First-principles data

Calculations on CuBe4AlO6 (R-3m) with r²SCAN+U yield a volume of 7.8 Å^3/atom.
With PBEsol, we obtain for Zr3Ta2BeGa3 (P6_3/mcm) a volume of 17.0 Å^3/atom.
Calculations on Co5Ge (P-62m) with r²SCAN yield a volume of 11.1 Å^3/atom.
Calculations on KBaFeS4 (Pnma) with r²SCAN+rVV10 yield a volume of 25.2 Å^3/atom.
Calculations on K15In7Ir8O30 (P-1) with r²SCAN yield a volume of 13.6 Å^3/atom.
With r²SCAN, we obtain for Fe3Pd4 (C2/m) a volume of 13.9 Å^3/atom.
With r²SCAN+rVV10, we obtain for NaBiS2 (sodium bismuth sulfide) (C2/c) a volume of 23.4 Å^3/atom.
With r²SCANh, we obtain for Sr16Ti6IrNbO32 (P1) a volume of 13.7 Å^3/atom.
Calculations on RhHg2 (P4/mmm) with rev-vdW-DF2 yield a volume of 21.4 Å^3/atom. Experiment gives it a volume of 20.70 Å³/atom (diffraction).
With r²SCAN+rVV10, we obtain for BaPb2TeSe2 (P-3m1) a volume of 33.0 Å^3/atom.
Calculations on Ti3CuC2 MAX phase with PBEsol yield a volume of 11.7 Å^3/atom.
Calculations on TlPa7O19 (P-6c2) with r²SCAN yield a volume of 15.5 Å^3/atom.
Calculations on Li2WReN4 (Pmma) with r²SCAN yield a volume of 9.4 Å^3/atom.
With PBEsol, we obtain for CeB4 (cerium tetraboride) (P4/mbm) a volume of 10.3 Å^3/atom. Experimentally, CeB4 (P4/mbm) has a volume of 10.62 Å³/atom (diffraction).
Calculations on Be2In2O5 (P-1) with r²SCAN yield a volume of 11.5 Å^3/atom.
Calculations on Ge3SbTe2 (P3m1) with r²SCAN yield a volume of 27.5 Å^3/atom.
Calculations on La6Rh5 (P-31c) with r²SCAN yield a volume of 27.0 Å^3/atom.
With r²SCAN+rVV10, we obtain for Ag2ScIn2TaS8 (P222_1) a volume of 21.8 Å^3/atom.
With rev-vdW-DF2, we obtain for Rb4Li3CuSe2S2 (P-4m2) a volume of 24.2 Å^3/atom.
Calculations on Nd4C3O4 (P2/m) with r²SCAN yield a volume of 16.5 Å^3/atom.
With r²SCAN, we obtain for Pb2BeSi2O7 (P-421m) a volume of 13.0 Å^3/atom.
With PBEsol, we obtain for Pt4Sn (P4/m) a volume of 15.9 Å^3/atom.
With r²SCAN, we obtain for YZr5N8 (I-4) a volume of 11.4 Å^3/atom.
With HSE06, we obtain for BeGa2P2Se (Pmn2_1) a volume of 19.4 Å^3/atom.